Crystal & Symmetry & System & measured & Theory & Remark & Result \\
\hline
In₆NP₄As & #146 & - & - & LDA & doubtful: it includes the strain energy of another functional's geometry & ΔEf -0.15 eV atom⁻¹ \\
HfPd₂ & #139 & - & - & PET-OMAD-S (machine-learned potential) & - & ΔEf -0.81 eV atom⁻¹ \\
Ca₂Pt₅AuAl₄ & #65 & - & - & PBEsol & doubtful & density of states within about 0.4 eV of the Fermi energy 0.306 states/eV per atom \\
BaPBiO6 & P312 & - & - & PET-MAD-S 1.6+D3(BJ) (machine-learned potential) & - & bulk modulus B0 104 GPa \\
AgZnAsO₄ & #82 & - & - & r2SCAN+D3(BJ)-ATM & - & ΔEf -1.22 eV atom⁻¹ \\
Hg₂Zn₃Se₄Te & #160 & - & - & PBEsol & - & atomic volume 26.0 Å³/atom \\
Na2CsNbO4 & I-42m & -1% biaxial strain in the (001) plane & - & vdW-DF3-opt2 & - & minimum optical phonon frequency ω_min at the Γ point (imaginary modes negative) 92.23 cm-1 \\
CaCo₂Si₂ & #139 & uniaxial [110] strain of +3% & - & r²SCAN & - & minimum optical phonon frequency ω_min at the Γ point (imaginary modes negative) 198.0 cm-1 \\
Zr₂SSe₃ & #2 & - & - & rev-vdW-DF2 & doubtful: it includes the strain energy of another functional's geometry & ΔEf -1.44 eV atom⁻¹ \\
Zr₂SSeTe₂ & #156 & - & - & r2SCAN+rVV10 & - & bulk modulus B0 30 GPa \\
PrIrPt & Imma & - & - & r²SCAN & - & magnetic moment per atom 0.73 Bohr magnetons per atom \\
Ti₃MoSi₂ & #123 & - & - & PBEsol & doubtful: differences from other cells or methods may come from unequal k-meshes, smearings or other settings & phonon resistivity ρph perpendicular to c at room temperature 79.15 micro-ohm cm; ρc (phonon-limited, 300 K) 58.29 micro-ohm cm; electron-phonon coupling strength λ 0.556; electron MFP at room temperature 2.731 nm \\
Zr2N2Se & P63/mmc & +0.5% biaxial strain in the (0001) plane & - & r²SCAN & - & E_strain 0.797 meV atom⁻¹; mean biaxial stress (tension positive) 1.632 GPa \\
tetradymite-type Bi2Te2Se & R-3m & +5.4% shear strain between [11-20] and [1-100] & unstrained Bi2Te2Se (R-3m): highest zone-centre phonon 157.7 cm⁻¹ (8 K, Raman scattering) & rVV10 & without LO-TO splitting & highest optical phonon frequency at Γ 142 cm-1 \\
orthorhombic Bi2Se3 & Pnma & - & Bi2Se3 (R-3m): formation enthalpy -33.9 kcal/mol, or -0.294 eV/atom (298 K, free-energy function of solid estimated, Knudsen effusion) & HSE06+D3(BJ) & - & ΔEf -0.42 eV atom⁻¹ \\
Ba₂TiGeO₆ & #225 & - & - & rigid-ion Morse (force field) & without LO-TO splitting & highest optical phonon frequency at Γ 785 cm-1 \\
Ti5Te & Cmmm & - & - & PBEsol & - & minimum optical phonon frequency ω_min at the Γ point (imaginary modes negative) 127.7 cm-1 \\
MoP2 & Cmc21 & - & - & PET-OMat-S (machine-learned potential) & - & atomic volume 14.8 Å³/atom \\
VSSe & P63mc & - & - & PBEsol+DMFT & - & largest long-lived d-shell local moment in the paramagnetic state 0.549 Bohr magnetons; largest instantaneous d-electron local moment 1.886 Bohr magnetons; effective mass enhancement 1.531 \\
LuPO₄ (lutetium phosphate) & #125 & - & LuPO4 (I41/amd): band gap 8.27 eV (approximate) & DD-RSH-CAM & - & calculated E_gap 8.44 eV \\
Zn₂AlBiO₆ & #146 & under biaxial strain of -3% in the (11-20) plane & - & PBEsol & without LO-TO splitting & highest optical phonon frequency at Γ 646 cm-1 \\
Ca₂CdH₆ & #225 & - & - & TM & - & atomic volume 10.9 Å³/atom \\
Sn₂SiGe₂ & #160 & - & - & HSE06 & - & atomic volume 26.9 Å³/atom \\
Sn3Ge5 & I-42m & - & - & HISS & - & atomic volume 21.5 Å³/atom \\
BaAs₂O₄ & #166 & - & - & r2SCAN+D3(BJ) & - & calculated smallest direct gap 3.053 eV \\
Mo₂TiSi₃ & #38 & uniaxial [010] strain of +0.75% & - & HSE06 & - & minimum optical phonon frequency ω_min at the Γ point (imaginary modes negative) 120.9 cm-1 \\
TaWNb₂P₄ & #42 & in the unit cell of TaWMo₂P₄ & - & PBEsol & - & resistivity ρ at 300 K 15.3 micro-ohm cm \\
WC-type zirconium monotelluride & - & - & - & N12-SX & - & calculated E_gap 0.00 eV \\
α-yttrium dicarbide & - & uniaxial [110] strain of -2% & - & PBEsol & - & minimum optical phonon frequency ω_min at the Γ point (imaginary modes negative) 328.2 cm-1 \\
B₄P₂AsSb & #38 & pressure: 5 GPa & - & HSE06 & - & calculated smallest direct gap 1.384 eV \\
MgCdZn₃Se₅ & #44 & - & - & optPBE-vdW & - & hole eff. mass (directional harmonic avg.) 0.296 m₀ \\
ZrSe & #129 & - & - & r²SCAN & - & cell length a 3.653 Å; cell length c 6.259 Å; D_calc 6.767 g/cm³; mean nearest-neighbour (NN) spacing 2.743 Å; average distance between Se and its 6 nearest neighbours 2.872 Å \\